Simulation summary

Within r²SCAN, MgGeO3 ilmenite is found to have a calculated VBM–CBM gap of 4.9 eV. Experiment gives MgGeO3 (Pbca) an optical gap of 5.68 eV (polycrystal, 295 K, diffuse reflectance).